1. PtS₂Se₂V (space group P3m1): PBE+D3(BJ) formation energy -0.55 eV per atom
2. half-Heusler MnPdSb: revPBE density of states within about 0.2 eV of the Fermi level 0.310 states/eV per atom, mean Fermi velocity 7.556 10⁵ m/s, spin polarisation near the Fermi level 45.63 %, largest spin moment on one atom 3.925 μB; vs experiment: ordered moment = 3.95 μB (half-Heusler, for Mn, spin moment only, XMCD sum rules)
3. iridium nickel germanide (IrNiGe) (space group P6₃/mmc): GGA-PBEsol density 14.05 g/cm³, mean distance to the nearest neighbour 2.449 Å, lattice constant a 4.029 Å, lattice constant c 5.441 Å, mean distance from the Ir site to its 14 nearest neighbours 2.698 Å
4. zirconium indium nitride (ZrIn₃N₄) (space group Pm3̄m): MACE-MPA-0 (machine-learned potential) shear modulus (Hill average) 69.63 GPa, Young's modulus (Hill average) 182.2 GPa, elastic constant C11 235.4 GPa, elastic constant C12 119.8 GPa, elastic constant C44 78.85 GPa, Poisson's ratio (Hill average) 0.308
5. ordered Sc₁.₅Al₀.₅YN₃ (space group P3m1): PET-MAD-S 1.6 (machine-learned potential) elastic constant C44 115.4 GPa, Poisson's ratio (Hill average) 0.322
6. cobalt zinc fluoride (Co₃ZnF₈) (space group P2/m), under uniaxial strain of -3% in the [010] direction: PET-OMat-S (machine-learned potential) volume 12.1 Å³ per atom
7. 3R-GaSe, (0001) biaxial strain, ε_∥ = +3%, ε_⊥ = 0: PET-OMat-S+D3(BJ) (machine-learned potential) energy relative to the unstrained cell 14.89 meV/atom, mean in-plane stress, positive in tension 3.057 GPa
8. yttrium scandium gallium nitride (YSc₄GaN₆) (space group Cm): AM05 hole mass (harmonic mean over directions) 0.635 m_e
9. W2C (space group P-31m), -0.75% biaxial strain in the (0001) plane: r²SCAN volume 12.4 Å³ per atom
10. Zn4S3Se (space group P3m1): HSE06@PBE calculated smallest direct gap 2.746 eV
11. intermetallic PdNi (space group C2/m): DFT-LDA calculated band gap 0.00 eV
12. pyrite-type RuTe₂: r²SCAN calculated band gap 0.31 eV; vs experiment: band gap = 0.39 eV (single crystal, optical absorption)